DFT-PBEsol run on Bi2Sb4SeTe8, neutral Te-on-Bi antisite defect (Te_Bi) (next to 2 Se and 4 Te) in a sheet, 30-atom simulation cell, with respect to the elemental phases finished: E_form = 1.3 eV
DFT-HSE06 run on Na3Ba3PBi2 (P-62m, No. 189) finished: length of lattice vector a = 8.447 Å, c = 5.014 Å, mass density = 4.983 g/cm³, average nearest-neighbor distance = 3.251 Å, shortest interatomic distance = 3.177 Å
BEEF-vdW run on ZrMnGa5 (P4/mmm, No. 123), neutral Zr-on-Ga antisite defect (Zr_Ga) (11-fold site), cell size N_atoms = 28 finished: electronic DOS in a window of about ±0.4 eV centered on the Fermi energy = 0.487 states/eV per atom, spin polarization P close to the Fermi level = -20.16 %, net magnetic moment of the simulation cell (spin only) = 6.651 μ_B, highest spin magnetic moment among all atomic sites = 2.204 μ_B
rev-vdW-DF2 run on WMo2Se4Te2 (Cm, No. 8), two-dimensional structure, 1L nanosheet finished: hole effective mass (harmonic mean over directions) = 0.660 m_e
DFT-PBEsol run on SnPtO4 (I41md), (110) surface, 6.9 Å film finished: ionization energy = 6.6 eV
DFT-r2SCAN run on kesterite Cu2ZnGeS4 (I-4), Bi substituting for Ge, 1 in 4 finished: calculated widest gap in the density of states around EF = 0.715 eV, calculated gap between the highest occupied and lowest unoccupied levels = 0.000 eV; vs lab value: undoped Cu2ZnGeS4 (I-4): band gap 2.25 eV (single crystal, spectroscopic ellipsometry at room temperature)
DFT-PBEsol run on Ti2RhSi2 (C2/m), (100) surface, 8.6 Å film finished: work function Φ = 4.2 eV
r2SCAN+rVV10 run on (010)-oriented Ca2MgPAs surface (Cmc2_1, No. 36), 7.9 Å thick film finished: calculated minimum vertical band gap = 1.415 eV